DFT results

Measurements on unstrained SiC (β (3C), F-43m) find a thermal conductivity of 490 W/(m K) (single crystal, 300 K). 3C-silicon carbide in No. 216 (+4.5% equibiaxial strain in (111)) was studied in PET-OMat-S (machine-learned potential), where its average κL at 300 K equals 231.3 W/m·K, its κph(300 K) perpendicular to the c axis equals 213.2 W/m·K, its lattice contribution to the c-axis thermal conductivity at 300 K equals 267.4 W/m·K and its direction-averaged lattice contribution to the thermal conductivity at 300 K with every element isotopically pure equals 255.2 W/m·K.

As measured, MgF2 (P42/mnm) has a thermal conductivity of 14.6 W/(m K) (329 K), a thermal conductivity of 21 W/(m K) (single crystal, in the basal plane) and a thermal conductivity of 0.21 W/(cm K) (single crystal, along c, at 273 or 293 K). tetragonal magnesium fluoride was studied in PET-MAD-S 1.6 (machine-learned potential), where its average κL at 300 K equals 22.45 W/m·K, its κph(300 K) perpendicular to the c axis equals 18.67 W/m·K, its lattice contribution to the c-axis thermal conductivity at 300 K equals 30.01 W/m·K and its direction-averaged lattice contribution to the thermal conductivity at 300 K with every element isotopically pure equals 22.82 W/m·K.

Within r2SCAN, yttrium scandium gallium nitride (YSc3GaN5) in No. 160 (remark: doubtful) is found to have an average κL at 300 K of 5.671 W/m·K, a κph(300 K) perpendicular to the c axis of 6.917 W/m·K, a lattice contribution to the c-axis thermal conductivity at 300 K of 3.180 W/m·K and a direction-averaged lattice contribution to the thermal conductivity at 300 K with every element isotopically pure of 5.681 W/m·K.

Within PET-OMAD-S+D3(BJ) (machine-learned potential), copper magnesium tin selenide in No. 121 is found to have an average κL at 300 K of 2.993 W/m·K, a κph(300 K) perpendicular to the c axis of 3.271 W/m·K, a lattice contribution to the c-axis thermal conductivity at 300 K of 2.438 W/m·K and a direction-averaged lattice contribution to the thermal conductivity at 300 K with every element isotopically pure of 3.025 W/m·K.

Experimentally, CdZn5Se6 (alloy, F-43m) has a thermal conductivity of 3.946 W/(m K) (295 K, photopyroelectric diffusivity and effusivity). Within PET-OMat-S (machine-learned potential), cadmium zinc selenide (CdZn5Se6) in No. 115 is found to have an average κL at 300 K of 7.379 W/m·K, a κph(300 K) perpendicular to the c axis of 8.141 W/m·K, a lattice contribution to the c-axis thermal conductivity at 300 K of 5.856 W/m·K and a direction-averaged lattice contribution to the thermal conductivity at 300 K with every element isotopically pure of 7.633 W/m·K.

Li2Be2PAs in P-6m2 was studied in r2SCAN, where its average κL at 300 K equals 4.375 W/m·K, its κph(300 K) perpendicular to the c axis equals 6.078 W/m·K, its lattice contribution to the c-axis thermal conductivity at 300 K equals 0.971 W/m·K and its direction-averaged lattice contribution to the thermal conductivity at 300 K with every element isotopically pure equals 4.402 W/m·K.

When CdSe (P63mc) is measured, the thermal conductivity is 0.063 W/(cm K) (300 K), the thermal conductivity is 6.2 W/(m K) (hexagonal, point group 6mm, single crystal, in the basal plane, 293 K) and the thermal conductivity is 6.9 W/(m K) (hexagonal, point group 6mm, single crystal, along c, 293 K). wurtzite CdSe in P63mc was studied in PBEsol, where its average κL at 300 K equals 7.621 W/m·K, its κph(300 K) perpendicular to the c axis equals 7.312 W/m·K, its lattice contribution to the c-axis thermal conductivity at 300 K equals 8.239 W/m·K and its direction-averaged lattice contribution to the thermal conductivity at 300 K with every element isotopically pure equals 7.824 W/m·K.

Within PET-MAD-S 1.6+D3(BJ) (machine-learned potential), magnesium telluride in No. 216 is found to have an average κL at 300 K of 15.24 W/m·K and a direction-averaged lattice contribution to the thermal conductivity at 300 K with every element isotopically pure of 15.95 W/m·K.

Within PET-MAD-S 1.6 (machine-learned potential), CoAsS in P213 is found to have an average κL at 300 K of 26.91 W/m·K and a direction-averaged lattice contribution to the thermal conductivity at 300 K with every element isotopically pure of 27.00 W/m·K.

Within PET-MAD-S 1.6 (machine-learned potential), GaAl3N4 in P-43m is found to have an average κL at 300 K of 116.2 W/m·K and a direction-averaged lattice contribution to the thermal conductivity at 300 K with every element isotopically pure of 122.2 W/m·K.

Within PET-OMAD-S (machine-learned potential), Mg3Zn2O5 in R-3m (+0.8% biaxial strain in the (0001) plane) is found to have an average κL at 300 K of 7.385 W/m·K, a κph(300 K) perpendicular to the c axis of 8.508 W/m·K, a lattice contribution to the c-axis thermal conductivity at 300 K of 5.139 W/m·K and a direction-averaged lattice contribution to the thermal conductivity at 300 K with every element isotopically pure of 7.539 W/m·K.

Within PET-MAD-S 1.6+D3(BJ) (machine-learned potential), HfTiSi2O8 in No. 21 (-0.75% [010] uniaxial strain) is found to have an average κL at 300 K of 3.681 W/m·K and a direction-averaged lattice contribution to the thermal conductivity at 300 K with every element isotopically pure of 3.686 W/m·K.

ordered Mg0.25Zn0.75O in No. 115 was studied in PET-OMat-S (machine-learned potential), where its average κL at 300 K equals 29.70 W/m·K, its κph(300 K) perpendicular to the c axis equals 30.79 W/m·K, its lattice contribution to the c-axis thermal conductivity at 300 K equals 27.54 W/m·K and its direction-averaged lattice contribution to the thermal conductivity at 300 K with every element isotopically pure equals 31.81 W/m·K.

ordered Ga0.2Al0.8N in No. 87 was studied in r2SCAN (remark: doubtful: two programs disagree under PBEsol), where its average κL at 300 K equals 30.34 W/m·K, its κph(300 K) perpendicular to the c axis equals 30.82 W/m·K, its lattice contribution to the c-axis thermal conductivity at 300 K equals 29.40 W/m·K and its direction-averaged lattice contribution to the thermal conductivity at 300 K with every element isotopically pure equals 30.56 W/m·K.

Mg3SSe2 in No. 71 (-2% equibiaxial strain in (001)) was studied in PET-OMat-S (machine-learned potential), where its average κL at 300 K equals 6.801 W/m·K and its direction-averaged lattice contribution to the thermal conductivity at 300 K with every element isotopically pure equals 6.935 W/m·K.

ordered Si0.5Ge0.5C in No. 115 was studied in PET-OMAD-S+D3(BJ) (machine-learned potential), where its average κL at 300 K equals 226.3 W/m·K, its κph(300 K) perpendicular to the c axis equals 244.6 W/m·K, its lattice contribution to the c-axis thermal conductivity at 300 K equals 189.8 W/m·K and its direction-averaged lattice contribution to the thermal conductivity at 300 K with every element isotopically pure equals 371.5 W/m·K.

Within PET-OMat-S (machine-learned potential), sodium indium selenide (NaInSe2) in No. 164 is found to have an average κL at 300 K of 1.425 W/m·K, a κph(300 K) perpendicular to the c axis of 1.689 W/m·K, a lattice contribution to the c-axis thermal conductivity at 300 K of 0.896 W/m·K and a direction-averaged lattice contribution to the thermal conductivity at 300 K with every element isotopically pure of 1.429 W/m·K.

barium magnesium oxide (BaMg2O3) in No. 71 (-0.8% equibiaxial strain in (100)) was studied in PET-OMat-S (machine-learned potential), where its average κL at 300 K equals 8.262 W/m·K and its direction-averaged lattice contribution to the thermal conductivity at 300 K with every element isotopically pure equals 8.411 W/m·K.

SrO2 in C2/c (-0.75% biaxial strain in the (001) plane) was studied in PET-OMat-S (machine-learned potential), where its average κL at 300 K equals 5.350 W/m·K and its direction-averaged lattice contribution to the thermal conductivity at 300 K with every element isotopically pure equals 5.361 W/m·K.

Within PBEsol, TiGeO4 in No. 119 (+2% equibiaxial strain in (001)) (remark: doubtful: two programs disagree under PBEsol) is found to have an average κL at 300 K of 16.77 W/m·K, a κph(300 K) perpendicular to the c axis of 17.87 W/m·K, a lattice contribution to the c-axis thermal conductivity at 300 K of 14.58 W/m·K and a direction-averaged lattice contribution to the thermal conductivity at 300 K with every element isotopically pure of 17.00 W/m·K.

Within PET-MAD-S 1.6+D3(BJ) (machine-learned potential), ordered CaS0.75Se0.25 in No. 221 is found to have an average κL at 300 K of 15.68 W/m·K and a direction-averaged lattice contribution to the thermal conductivity at 300 K with every element isotopically pure of 16.40 W/m·K.

yttrium lutetium nickel antimonide (YLuNi2Sb2) in No. 115 (periodic 1/1 multilayer) was studied in r2SCAN, where its average κL at 300 K equals 6.559 W/m·K, its κph(300 K) perpendicular to the c axis equals 6.590 W/m·K, its lattice contribution to the c-axis thermal conductivity at 300 K equals 6.495 W/m·K and its direction-averaged lattice contribution to the thermal conductivity at 300 K with every element isotopically pure equals 6.667 W/m·K.

Within r2SCAN, magnesium cadmium mercury sulfide (MgCdHg2S4) in No. 121 (remark: doubtful) is found to have an average κL at 300 K of 1.238 W/m·K, a κph(300 K) perpendicular to the c axis of 1.403 W/m·K, a lattice contribution to the c-axis thermal conductivity at 300 K of 0.909 W/m·K and a direction-averaged lattice contribution to the thermal conductivity at 300 K with every element isotopically pure of 1.249 W/m·K.

potassium yttrium telluride (KYTe2) in No. 160 was studied in PET-OMAD-S (machine-learned potential), where its average κL at 300 K equals 2.208 W/m·K, its κph(300 K) perpendicular to the c axis equals 2.658 W/m·K, its lattice contribution to the c-axis thermal conductivity at 300 K equals 1.308 W/m·K and its direction-averaged lattice contribution to the thermal conductivity at 300 K with every element isotopically pure equals 2.233 W/m·K.